Task: estimate the DFT (PBE) result for B5 O12 Sb3 (Cm, No. 8).
Answer: calculated electronic band gap 4.49 eV

Task: estimate the r2SCANh result for Li1 S2 Tl1 (I$\bar{4}$2d, No. 122).
Answer: calculated electronic band gap 2.18 eV

Task: estimate the HSE06 hybrid DFT result for Cs2 Se2 (Immm, No. 71).
Answer: calculated electronic band gap 2.26 eV

Task: estimate the r2SCAN meta-GGA result for Ga2 Hf3 Os5 (R$\bar{3}$m, No. 166).
Answer: calculated electronic band gap 0.00 eV

Q: What does r2SCAN+rVV10 give for BeBrF (Cmc21)?
A: The calculated electronic band gap is 6.37 eV.

Q: What does HSE06 hybrid DFT give for K3Cu3P2 (R-3m)?
A: The calculated electronic band gap is 2.08 eV.

Task: estimate the r2SCAN+D4 result for ZrCl$_3$ (zirconium(III) chloride) (P$\bar{1}$, No. 2).
Answer: calculated electronic band gap 0.74 eV

Q: What does r2SCAN meta-GGA give for Br1 Cd1 Cl2 Rb1 (Imma, No. 74)?
A: The calculated electronic band gap is 2.41 eV.

Q: What does an optimally tuned hybrid with spin-orbit coupling give for GaSbO$_4$ (gallium antimonate) (I4$_1$md, No. 109)?
A: The calculated electronic band gap is 3.61 eV.

Task: estimate the DFT (PBE) result for C4 Hf1 Si3 (R3m, No. 160).
Answer: calculated electronic band gap 1.31 eV

Q: What does r2SCAN+rVV10 give for Se3 Ta2 Te1 (Pm, No. 6)?
A: The calculated electronic band gap is 0.00 eV.

Task: estimate the r2SCANh result for Li1 O2 Tl1 (I4$_1$/amd, No. 141).
Answer: calculated electronic band gap 1.19 eV

Q: What does GW (G₀W₀@r2SCAN) give for α-NaFeO2-type KBiSe$_2$ (start: r²SCAN)?
A: The calculated electronic band gap is 1.96 eV.
Experiment gives it an optical gap of 1.09 eV (at room temperature, by diffuse reflectance, on a powder).

Q: What does r2SCAN meta-GGA give for C1 Ce1 Lu2 Si2 (P4/mmm, No. 123)?
A: The calculated electronic band gap is 0.00 eV.

Task: estimate the HSE06 hybrid DFT result for Ca2NbO4 (Cmmm).
Answer: calculated electronic band gap 0.82 eV

Task: estimate the HSE06 hybrid DFT result for Pb2PtI6 (P-1).
Answer: calculated electronic band gap 2.50 eV

Task: estimate the HSE06 hybrid DFT result for Ba1 F4 Ge1 (C2/m, No. 12).
Answer: calculated electronic band gap 5.49 eV

Task: estimate the r2SCAN0 result for Li$_2$GeO$_3$ (lithium metagermanate) (C2/m, No. 12).
Answer: calculated electronic band gap 8.05 eV
In the lab, Li2GeO3 (Cmc21) shows an optical gap of 6.0 eV.

Task: estimate the r2SCANh result for SrLu$_2$O$_4$ (strontium lutetium oxide) (Pnma, No. 62).
Answer: calculated electronic band gap 5.03 eV

Q: What does r2SCAN+U give for CuMnF4 (C2/m)?
A: The calculated electronic band gap is 0.86 eV.

Task: estimate the DFT (PBE) result for MgHfCu (P4/nmm).
Answer: calculated electronic band gap 0.00 eV

Q: What does HSE06 hybrid DFT give for LuAlO3 (C2/c)?
A: The calculated electronic band gap is 5.92 eV.

Q: What does r2SCAN+rVV10 give for Mg(HSO4)F (Cc)?
A: The calculated electronic band gap is 6.67 eV.

Q: What does HSE06 hybrid DFT give for F3 Hf1 Nb1 (Pmmm, No. 47)?
A: The calculated electronic band gap is 0.00 eV.